Simulation summary

With HSE06, we obtain for AuCuGa2La [I-4m2, No. 119] a calculated Eg of 0.00 eV.
Calculations on ordered Hf0.5Ti0.5S2 [P-6m2, No. 187] (1/1 superlattice) with rev-vdW-DF2 yield a near-Fermi-level density of states (DOS, window half-width ≈ 0.4 eV) of 0.421 states/eV per atom.
With HSE06, we obtain for K6OSSe [P-3m1, No. 164] (2/2 superlattice) a calculated Eg of 2.92 eV.
With PET-OMat-S (machine-learned potential), we obtain for Hf2Si2TaW [P21/m, No. 11] (4/4 superlattice) an arithmetic mean of the Voigt and Reuss shear moduli of 98.51 GPa, an isotropic Young's modulus in the Voigt–Reuss–Hill (VRH) scheme of 250.2 GPa, a polycrystalline Poisson's ratio ν (Hill average) of 0.270, a speed of sound (longitudinal, polycrystalline) of 4.995 km/s, a polycrystalline transverse sound velocity of 2.804 km/s and a Debye temperature from elastic constants of 360.0 K.
With r²SCAN, we obtain for Pt3Rh3Mg4In2 [Pmma] (2 + 2 superlattice) a near-Fermi-level density of states (DOS, window half-width ≈ 0.4 eV) of 0.263 states/eV per atom.
With PBEsol, we obtain for AlSb [P63/mmc, No. 194] a cell volume per atom of 23.1 Å³/atom. In experiments on AlSb (F-43m), the volume is 28.86 Å³/atom (diffraction).
Calculations on Al2Ti [Cmmm, No. 65] with MACE-MPA-0 (machine-learned potential) yield a cell volume per atom of 15.8 Å³/atom. In experiments on it, the volume is 16.09 Å³/atom (diffraction).
With PET-OMat-S (machine-learned potential), we obtain for TiVN2 [R-3m] (1 + 1 superlattice) an E_f of -1.40 eV/atom.
Calculations on CoO2Pt delafossite with PBEsol yield a near-Fermi-level density of states (DOS, window half-width ≈ 0.4 eV) of 0.252 states/eV per atom.
Calculations on ordered Ba0.5Sr0.5NiSn [Cm, No. 8] (1/1 superlattice) with r²SCAN yield a cell volume per atom of 26.5 Å³/atom.
Calculations on ordered SrCuAl0.5Ga0.5N [P4mm, No. 99] (1/1 superlattice) with HSE12s yield a near-Fermi-level density of states (DOS, window half-width ≈ 0.4 eV) of 0.229 states/eV per atom.
With RPA@r²SCAN, we obtain for CoTaTiW [F-43m, No. 216] an E_f of -0.10 eV/atom.